Computed values

Experiment gives RhSe2 (Pa-3) a volume of 17.84 Å³/atom (diffraction). According to PET-OMAD-S (machine-learned potential), pyrite-type RhSe2 (Pa-3) has a cell volume per atom of 17.9 A^3/atom.
According to PBEsol, a two-dimensional structure of ordered CrSe0.5Te0.5 (P4mm, tetragonal) (1 ML) (remark: doubtful) has a workfunction of 3.74 eV.
As measured, bulk BiKS2 (alloy, Fm-3m) has a band gap of 1.23 eV (diffuse reflectance). At the LAK level, a (11-20) slab of α-NaFeO2-type BiKS2 (6.1 Å thick film) shows a calculated minimum direct band gap of 1.025 eV.
According to r2SCAN, CGe2Si2Sn (P3m1, trigonal) has a cell volume per atom of 19.5 A^3/atom.